Simulation summary

According to DFT (PBE), Co2GaAs (space group P21) has a volume of 12.6 Å³/atom.

At the PET-MAD-S 1.6 (machine-learned potential) level, HfTaTiVSi8 (space group Cm) shows a volume of 14.4 Å³/atom.

At the PET-MAD-S 1.6 (machine-learned potential) level, B2 ScAg shows a volume of 20.0 Å³/atom. Measurements on it find a volume of 19.86 Å³/atom (diffraction).

According to PET-OMat-S (machine-learned potential), CuAl (space group P4/mmm, No. 123) has a volume of 13.3 Å³/atom. Measurements on CuAl (C2/m) find a volume of 14.03 Å³/atom (diffraction).